{"formula": "TaNi2", "sg": "I4/mmm", "xc": "GGA-PBE", "formation energy from the elements [eV/atom]": -0.3}
{"formula": "antifluorite disodium sulfide", "experimental value": "volume 23.39 Å³/atom (diffraction)", "xc": "PET-OMAD-S (machine-learned potential)", "volume [A^3/atom]": 23}